{"compound": "MgZr2Ir3", "space_group": "P4/mmm", "system": "Ru on the Ir site (next to 6 Ir, 4 Mg and 4 Zr), 1 in 12", "method": "r²SCAN", "energy of substitution [eV]": 0.40}
{"compound": "Co2Pd6Ni", "space_group": "Fmmm", "system": "(1 0 0) face, 7.6 Å film", "method": "PBEsol", "average nearest-neighbour interatomic distance [Å]": 2.500, "geometric slab thickness excluding atomic radii [Å]": 5.750, "minimum atomic pair distance r_min [Å]": 2.458}
{"compound": "BaSrGeSe4", "space_group": "P21/m", "method": "HSEsol", "computed widest DOS gap near the Fermi level E_F [eV]": 2.426, "computed HOMO-LUMO energy gap ΔE_HL [eV]": 2.426}
{"compound": "Ta5Nb3C2N2", "space_group": "P3m1", "system": "Sb substituting for Nb (site 1 of 3), 1 in 12", "method": "PBEsol", "energy of substitution [eV]": 4.09}
{"compound": "CdAs2", "space_group": "Pna21", "system": "neutral missing As atom (site 2 of 2), 24-atom cell, Cd-rich", "method": "PET-OMAD-S (machine-learned potential)", "formation energy E_f [eV]": 1.67}
{"compound": "CrS2", "space_group": "R3m", "system": "freestanding sheet, 1 layer", "method": "r2SCAN+D3(BJ)", "E_vac − E_CBM [eV]": 5.06}
{"compound": "FeCo4Pt", "space_group": "P6/mmm", "system": "(10-10) face, 13.8 Å film", "method": "HSE06", "computed energy gap [eV]": 0.00}
{"compound": "RbBeCl3", "space_group": "C2/m", "system": "neutral interstitial H atom, 30-atom cell", "method": "HSE06", "maximum atomic displacement in the host lattice [Å]": 0.491}
{"compound": "Cs2CuBrCl6", "space_group": "I4/mmm", "system": "(1 0 0) face, 7.5 Å film", "method": "r²SCAN", "average nearest-neighbour interatomic distance [Å]": 2.535, "geometric slab thickness excluding atomic radii [Å]": 6.719, "minimum atomic pair distance r_min [Å]": 2.184}
{"compound": "MgMnCu2S4", "space_group": "I-42m", "system": "In on the Cu site, 1 in 8", "method": "PBEsol", "near-Fermi-level density of states (DOS, window half-width ≈ 0.4 eV) [states/eV per atom]": 0.349, "spin polarization near the Fermi level [%]": 89.49, "net spin magnetic moment per cell [μ_B]": 14, "maximum spin magnetic moment on a single atom [μ_B]": 3.293}
{"compound": "Ca4PbTe5", "space_group": "I4/mmm", "method": "vdW-DF2", "remark": "doubtful: it includes the strain energy of another functional's geometry", "formation energy from the elements [eV per atom]": -1.47}
{"compound": "SrNi2In2", "space_group": "C2/m", "method": "PBEsol+DMFT", "maximum dynamically screened moment of a d shell in the paramagnetic state [μ_B]": 0.089, "maximum instantaneous local moment of a d shell [μ_B]": 0.951, "mass enhancement factor": 1.304}
{"compound": "NbPd5", "space_group": "C2/m", "system": "Pt substituting for Pd (site 2 of 3), 3.33% Pt", "method": "rev-vdW-DF2", "near-Fermi-level density of states (DOS, window half-width ≈ 0.4 eV) [states/eV per atom]": 0.802}
{"compound": "Sc5HfN6", "space_group": "C2/m", "method": "PBEsol", "mean atomic volume [Å³/atom]": 11.2}
{"compound": "V5Mn6Ge", "space_group": "Cmmm", "method": "PET-OMat-S (machine-learned potential)", "modulus of rigidity (Hill average) [GPa]": 110.8, "Hill-averaged Young's modulus [GPa]": 280.0, "VRH Poisson's ratio": 0.264, "longitudinal acoustic velocity (polycrystalline average) [km s⁻¹]": 6.726, "shear sound speed (polycrystalline) [km s⁻¹]": 3.809, "Debye temperature derived from elastic moduli [K]": 552.2}
{"compound": "Zr3Ti2Zn", "space_group": "P4/mmm", "system": "(1 1 0) face, 4.3 Å film", "method": "PBEsol", "electron work function [eV]": 3.88}
{"compound": "CdZn2O3", "space_group": "Pm", "system": "neutral missing O atom (site 1 of 6), 24-atom cell", "method": "r²SCAN", "average outward movement of the atoms coordinating the defect site [Å]": -0.113, "maximum atomic displacement in the host lattice [Å]": 0.337}
{"compound": "Ca2MoO5", "space_group": "C2", "method": "MGGAC", "remark": "doubtful", "m_h* (harmonic average over directions) [m0]": 2.474}
{"compound": "GaAl3As4", "space_group": "I-42m", "experiment": "Ga0.25Al0.75As (alloy, F-43m): band gap 2.0 eV (300 K, indirect, Schottky barrier photoresponse)", "method": "HSE06", "computed widest DOS gap near the Fermi level E_F [eV]": 2.113, "computed HOMO-LUMO energy gap ΔE_HL [eV]": 2.113}
{"compound": "MgCd2ZnS4", "space_group": "R3m", "system": "neutral Zn-on-Mg antisite defect, 32-atom cell", "method": "HSE06", "computed widest DOS gap near the Fermi level E_F [eV]": 2.511, "computed HOMO-LUMO energy gap ΔE_HL [eV]": 2.511}
{"compound": "HfMnPd6", "space_group": "P4/mmm", "system": "neutral missing Mn atom, 32-atom cell, from the pure elements", "method": "r2SCAN+rVV10", "formation energy E_f [eV]": 2.89}
{"compound": "Ag7Al3", "space_group": "P-1", "method": "PET-MAD-S 1.6 (machine-learned potential)", "remark": "without LO-TO splitting", "maximum zone-center phonon frequency (no LO-TO splitting) [cm⁻¹]": 233}
{"compound": "Ba2Pd3AuIn4", "space_group": "C222", "system": "Sr on the Ba site, 1 in 6", "method": "MS-PBEl", "near-Fermi-level density of states (DOS, window half-width ≈ 0.4 eV) [states/eV per atom]": 0.535}
{"compound": "orthorhombic CoSe2", "space_group": "Pnnm", "experiment": "CoSe2 (Pa-3): volume 16.76 Å³/atom (diffraction)", "method": "r²SCAN", "mean atomic volume [Å³/atom]": 17.0}
{"compound": "Cs2H4AsPO8", "space_group": "C2", "method": "HSE06", "alloy formation enthalpy from the Fdd2 parent compounds CsH2PO4 and CsH2AsO4 [meV per atom]": 0.687}
{"compound": "TiTa4W5", "space_group": "P4/mmm", "system": "(110) surface, 9.0 Å film", "method": "r²SCAN", "surface energy σ [J/m2]": 2.92}
{"compound": "TiCoAs", "space_group": "Pnma", "method": "PBEsol", "minimum optical phonon frequency ω_min at the Γ point (imaginary modes negative) [cm⁻¹]": 126.9}
{"compound": "Zn2HfO4", "space_group": "C2/m", "system": "Sb on the Zn site, 1 in 10", "method": "r2SCAN+D3(BJ)-ATM", "net spin magnetic moment per cell [μ_B]": 1, "maximum spin magnetic moment on a single atom [μ_B]": 0.143}
{"compound": "Mg5Pt3", "space_group": "I4/mcm", "system": "(101) surface, 9.4 Å film", "method": "r²SCAN", "remark": "doubtful", "near-Fermi-level density of states (DOS, window half-width ≈ 0.2 eV) [states/eV per atom]": 0.389}
{"compound": "Sn3GeSi12", "space_group": "Cm", "method": "PBEsol", "remark": "doubtful: it relaxed to a cell whose proportions differ from the given one's by over 8%", "near-Fermi-level density of states (DOS, window half-width ≈ 0.4 eV) [states/eV per atom]": 0.150}
{"compound": "Sr2Fe2OSe2F2", "space_group": "I4/mmm", "method": "r2SCAN+rVV10", "maximum spin magnetic moment on a single atom [μ_B]": 3.436}
{"compound": "YSc2In3N6", "space_group": "P4/mmm", "system": "neutral missing In atom (site 2 of 2), 48-atom cell", "method": "PBEsol", "remark": "doubtful: the moment doesn't fit the electron count, so bands are partly filled on this k-mesh", "net spin magnetic moment per cell [μ_B]": 1.437, "maximum spin magnetic moment on a single atom [μ_B]": 0.142}